Simulation summary

r2SCAN run on Li2PbSiSe3S [Cm] finished: electron mass in a direction 17° away from the perpendicular to the b–c plane = 0.22 mₑ, electron effective mass along [010] = 0.94 mₑ, electron m* at 17° relative to the c axis = 1.1 mₑ
HSE06 run on CrSbSe3 [Pnma] finished: calculated direct gap Eg^dir = 1.52 eV, calculated band gap in the presence of spin-orbit coupling = 1.19 eV; vs observed: band gap 0.7 eV (polycrystal, resistivity against temperature)
r2SCAN+U+rVV10 run on Tl2CdFeCl6 (thallium cadmium iron chloride) [P4mm] finished: calculated E_gap = 2.58 eV
r2SCAN run on intermetallic V2Au3 [P4/nmm] finished: stiffness coefficient c11 = 160 GPa, stiffness coefficient c12 = 139 GPa, stiffness coefficient c13 = 106 GPa, stiffness coefficient c33 = 225 GPa, stiffness coefficient c44 = 73.6 GPa, stiffness coefficient c66 = 110 GPa